| Formula | Space group | System | expt. | Method | Remark | Calculated energy gap [eV] |
|---|---|---|---|---|---|---|
| Be3PbS4 | P-43m | - | - | PBEsol+D3(BJ) | - | 0.60 |
| Ni2Ge | P4/nmm | +2% biaxial strain in the (001) plane | - | MS0 | - | 0.00 |
| Sc6TeSe | Amm2 | +1% biaxial strain in the (001) plane | - | HSE06 hybrid DFT | - | 0.00 |
| ordered Cd0.5Zn0.5Se | Pna2_1 | on the lattice of CdZnS2 | unstrained Cd0.5Zn0.5Se (alloy, F-43m): band gap 2.1 eV (experimental value quoted from Adachi's 2009 compilation) | PBE0 | - | 3.05 |
| PuPt | R-3m | - | - | DFT (PBEsol) | not the ground state | 0.00 |
| In2AlN3 | P3m1 | +0.5% uniaxial strain along [0001] | - | r2SCAN meta-GGA | - | 0.68 |
| Nb3GaN | Cmcm | +1.6% biaxial strain in the (001) plane, other dimensions held | - | r2SCAN+SOC | - | 0.00 |
| Fe5Si7 | I4mm | -3% biaxial strain in the (001) plane | - | DFT (PBEsol) | - | 0.00 |
| BaAl2PbO6 | R-3 | - | - | DD-r2SCANH | - | 5.53 |
| Ca4SnSiO8 | Cmmm | on the lattice of Ca4SiGeO8 | - | HSE06 hybrid DFT | doubtful: two programs disagree under PBEsol | 6.06 |
| Zn8Ge | I4/mmm | - | - | HSE06 hybrid DFT | - | 0.00 |
| Ca5Ir3S12 | P-62m | +1.6% uniaxial strain along [1-100], other dimensions held | - | HSE06 hybrid DFT | - | 0.00 |